PBE+D3(BJ) gives Al2TeSe (space group R3m) (remark: doubtful) an electron band mass of 0.39 m₀.
MACE-MPA-0 (machine-learned potential) gives the (110) facet of CsCl-type RhMg (8.7 Å thin film) a γ_surf of 1.47 J/m2.
PBE+D3 predicts that the (11-20) facet of trigonal AlInN2 (space group P3m1, No. 156) (6.7 Å thin film) has a conduction band minimum below the vacuum level of 4.31 eV.
PET-OMat-S (machine-learned potential) predicts that triclinic Si10GeCSn8 (space group P1, No. 1) has a formation enthalpy of 0.21 eV atom⁻¹.
PET-OMat-S (machine-learned potential) predicts that the (100) facet of tetragonal Pd2CaGe2 (space group I4/mmm, No. 139) (8.7 Å thin film) has a γ_surf of 0.84 J/m2.
PW91 predicts that the (010) facet of orthorhombic Ta2O5 (space group Pmmn, No. 59) (13.1 Å thin film) (remark: doubtful: it includes the strain energy of another functional's geometry) has a γ_surf of 0.71 J/m2.
PBE0@PBE gives orthorhombic SnHfO4 (space group Cmmm, No. 65) a calculated width of the largest electronic gap close to E_F of 4.652 eV and a calculated E_gap (HOMO-LUMO) of 4.652 eV.
LDA gives tungsten replacing niobium (W_Nb) in tetragonal NbKO3 (space group P4mm, No. 99) (16.7% W-doped, under +2.25% (001) epitaxial strain) a lattice constant a of 4.036 Å, a unit-cell edge length c of 3.917 Å, a mean distance between the dopant and its 6 nearest neighbours of 1.949 Å and an atomic volume change ΔΩ/Ω_0 of -0.461 %.
PW91 predicts that Cu (space group Fm-3m) has a D(E) averaged from about 0.2 eV below to about 0.2 eV above E_F of 0.307 states/eV per atom and a Fermi-surface average of v_F of 10.82 10⁵ m/s.
GGA-PBE predicts that the (110) facet of tetragonal Ru2NbTi (space group P4/mmm, No. 123) (4.3 Å thin film) (remark: doubtful) has a D(E) averaged from about 0.2 eV below to about 0.2 eV above E_F of 0.838 states/eV per atom.
PBE+rVV10L gives hcp Os a D(E) averaged from about 0.4 eV below to about 0.4 eV above E_F of 0.606 states/eV per atom.
MACE-MPA-0 (machine-learned potential) gives the (11-20) facet of hexagonal AlTi (space group P-6m2, No. 187) (5.7 Å thin film) a γ_surf of 1.54 J/m2.
r²SCAN predicts that the (001) facet of cubic PdSe2 (12.5 Å thin film) has a work function φ of 5.01 eV. In experiments on PdSe2 (puckered pentagonal layered, Pbca), the work function is 4.88 eV (film, 20 layers, Kelvin probe force microscopy).
GGA-PBEsol predicts that CdSnP2 (space group R3m) has a V/N of 25.3 A^3/atom.
LDA gives Pd7Se2 (space group P21/c) a D(E) averaged from about 0.4 eV below to about 0.4 eV above E_F of 0.572 states/eV per atom.
GGA-PBEsol predicts that antimony replacing arsenic (Sb_As) in rhombohedral Al4P3As (space group R3m, No. 160) (1/4 substitution) has a calculated width of the largest electronic gap close to E_F of 0.749 eV and a calculated E_gap (HOMO-LUMO) of 0.749 eV.